Simulation summary

ordered Mg₀.₂₅Cd₀.₂₅Hg₀.₅Te in #7, (2,2) superlattice / DFT (PBEsol) / formation energy: -0.34 eV per atom
fcc Ag / DFT (PBE) / density: 10.05 g/cm³ / mean distance to the closest neighbouring atom: 2.932 Å / a: 4.147 Å / mean nearest-neighbour (NN) distance of silver for a coordination number of 12: 2.932 Å; vs experiment: density 10.5 g/cm³ (bulk), a = 4.1 Å (fcc, 298 K)
Ta₂CN in #25 / DFT (PBE) / cell volume per atom: 11.2 Å3/atom
Fe₂SbTe in #187 / DFT-LDA / electronic density of states near the Fermi level (within about 0.4 eV): 0.945 states/eV per atom / spin polarisation in the vicinity of the Fermi level: -25.79 % / largest local magnetic moment (spin contribution): 1.213 μB
HfSi₂C₃ in #186 / DFT-LDA / formation energy: -0.09 eV per atom
Fe2SbSe in P-6m2 / DFT (PBEsol) / formation energy: -0.03 eV per atom
NiSi₂ (nickel silicide) in #225 / PET-MAD-S 1.6 (machine-learned potential) / cell volume per atom: 12.9 Å3/atom; vs experiment: volume 13.17 Å³/atom (diffraction)
ordered Mg₂Si₀.₅Ge₀.₅ in #129, (2,2) superlattice / DFT (PBE) (remark: doubtful: the gap is so narrow that the bands may be inverted) / electron band mass: 0.22 m_e
L10 PdPt in #123, (1,1) superlattice / MS2 / cell volume per atom: 14.7 Å3/atom
Mn-Fe-Ni compound MnFeNi₂ in #139 / DFT (PBE) / net magnetization: 1.84 Bohr magnetons per atom
Mn-Cr-Rh-Co compound MnCrRhCo in #123, (2,2) superlattice / DFT (PBEsol) / electronic density of states near the Fermi level (within about 0.4 eV): 0.961 states/eV per atom / spin polarisation in the vicinity of the Fermi level: 63.85 % / largest local magnetic moment (spin contribution): 3.171 μB
NiPd in P-3m1, 2 + 2 superlattice / PET-OMat-S (machine-learned potential) / formation energy: 0.08 eV per atom
MoS₂ (molybdenum sulfide), nanosheet, bilayer, one layer rotated by 180°, S directly above Mo / PET-MAD-S 1.6+D3(BJ) (machine-learned potential) / bilayer E_bind per unit area: 0.431 J/m²
ordered SbTa₀.₅Nb₀.₅C₂ in #156, (1,1) superlattice / r2SCAN+D3(BJ) / density: 6.386 g/cm³ / mean distance to the closest neighbouring atom: 2.097 Å / a: 3.379 Å / cell length c: 14.87 Å / mean nearest-neighbour (NN) distance of niobium for a coordination number of 4: 2.047 Å / mean nearest-neighbour (NN) distance of tantalum for a coordination number of 4: 2.048 Å
ordered In₀.₂₅Ga₀.₂₅Al₀.₅N in #156, (3,3) superlattice / HSE06@PBE / calculated energy band gap: 1.63 eV
ordered GaSe₀.₅S₀.₅, nanosheet, bilayer, parallel stacking, S above a hollow site / PBE+D3(BJ) / bilayer E_bind per unit area: 0.284 J/m²